{"compound": "rhombohedral CsK₂Cu₃As₂", "space_group": "R-3m, #166", "system": "at 2 gigapascals", "method": "B3LYP", "theoretical E_g (direct) [eV]": 2.581}
{"compound": "tetragonal Zr₈AsP₃", "space_group": "I4mm, #107", "method": "PBEsol", "speed of sound (longitudinal, polycrystalline) [km s⁻¹]": 5.817, "transverse sound velocity v_t of the polycrystalline aggregate [km s⁻¹]": 3.091, "elastic Debye temperature θ_D [K]": 390.1}
{"compound": "Li2CaMgBr4Cl2", "space_group": "P1", "method": "PBEsol", "bulk modulus B [GPa]": 28}
{"compound": "Tl2PtBr2Cl4", "space_group": "I4/mmm", "method": "r²SCAN", "harmonic mean of the directional hole effective masses [m0]": 1.141, "highest Gamma-point phonon wavenumber of the calculated cell [cm^-1]": 332.8}
{"compound": "rhombohedral LaZrN₂", "space_group": "R-3m, #166", "method": "r²SCAN", "phonon-limited in-plane resistivity ρ_ab at 300 K [uOhm cm]": 20.03, "c-axis resistivity due to electron-phonon scattering at 300 K [uOhm cm]": 23.13, "EPC constant λ": 0.553, "mean free path l_e of conduction electrons at 300 K [nm]": 6.697}
{"compound": "triclinic MgGa₂Se₃Te", "space_group": "P1, #1", "method": "vdW-DF2", "harmonic mean of the directional hole effective masses [m0]": 0.315}
{"compound": "Zr2Mo", "space_group": "P-3m1", "method": "PBEsol", "theoretical energy gap [eV]": 0.00}
{"compound": "tetragonal AgCuZnSiS₄", "space_group": "I-4, #82", "method": "LDA", "harmonic mean of the directional hole effective masses [m0]": 0.439}
{"compound": "rhombohedral KNaBa₂Br₆", "space_group": "R3, #146", "system": "-0.75% biaxial strain parallel to (0001)", "method": "rev-vdW-DF2", "theoretical E_g (direct) [eV]": 4.317}
{"compound": "ZrRu6P4", "space_group": "P-6m2", "method": "PBEsol", "bulk modulus B [GPa]": 273}
{"compound": "orthorhombic TiPt₄Al", "space_group": "Cmmm, #65", "system": "(001)-plane biaxial strain: +3%, cell clamped out of plane", "method": "PBEsol", "remark": "without LO-TO splitting", "highest-frequency Γ mode without LO–TO splitting [cm^-1]": 336}
{"compound": "lithium niobite (LiNbO₂)", "system": "+2% biaxial strain parallel to (10-10)", "method": "r2SCAN+D3(BJ)-ATM", "E(ε) − E(0) [meV per atom]": 8.448, "direction-averaged in-plane stress σ_ip (positive for tension) [GPa]": 6.888}
{"compound": "monoclinic Hg₂GaAl", "space_group": "C2/m, #12", "method": "PBEsol+D3", "remark": "doubtful", "mean magnitude of the group velocity on the Fermi surface [10⁵ m/s]": 11.41}
{"compound": "monoclinic SnGeSeTe", "space_group": "P2₁/m, #11", "method": "AK13", "harmonic mean of the directional hole effective masses [m0]": 0.312}
{"compound": "orthorhombic MgCd₂S₃", "space_group": "Immm, #71", "system": "sheared by +1.5% between the [010] and [001] axes", "method": "DD-r2SCANH", "theoretical energy gap [eV]": 1.90}
{"compound": "RbSnH2", "space_group": "C2", "method": "HSE06", "lowest zone-center optical phonon frequency (negative if imaginary) [cm^-1]": 42.05}
{"compound": "rhombohedral Cd₂Hg₃Te₅", "space_group": "R3m, #160", "system": "-2% biaxial strain parallel to (0001)", "method": "PBEsol", "E(ε) − E(0) [meV per atom]": 6.521, "direction-averaged in-plane stress σ_ip (positive for tension) [GPa]": -1.540}
{"compound": "tetragonal NbVAu₂", "space_group": "P4/mmm, #123", "system": "+1.5% biaxial strain parallel to (110)", "method": "optPBE-vdW", "DOS within ~0.2 eV of E_F [states/eV per atom]": 1.201, "mean magnitude of the group velocity on the Fermi surface [10⁵ m/s]": 3.219}
{"compound": "orthorhombic Y₄GaN₅", "space_group": "Immm, #71", "method": "r²SCAN", "remark": "without LO-TO splitting", "highest-frequency Γ mode without LO–TO splitting [cm^-1]": 620}
{"compound": "rhombohedral NiCN₂", "space_group": "R-3m, #166", "method": "MACE-MPA-0 (machine-learned potential)", "cell volume per atom [Å3/atom]": 9.7, "experiment": "NiCN2 (P63/mmc): volume = 9.98 Å³/atom (293 K, diffraction)"}
{"compound": "Ca2V2O7", "space_group": "P-1", "system": "+3% uniaxial strain along [010]", "method": "PET-OMat-S (machine-learned potential)", "E(ε) − E(0) [meV per atom]": 4.214, "tension-positive uniaxial stress [GPa]": 3.225}
{"compound": "tetragonal W₂SiP", "space_group": "P4mm, #99", "method": "PBEsol", "bulk modulus B [GPa]": 255}
{"compound": "monoclinic TaWGe₂Si₂", "space_group": "C2/m, #12", "method": "PET-MAD-S 1.6 (machine-learned potential)", "lowest zone-center optical phonon frequency (negative if imaginary) [cm^-1]": 136.5}
{"compound": "triclinic RbVOBr₃Cl", "space_group": "P1, #1", "method": "HSE06", "heat of formation [eV atom⁻¹]": -1.55}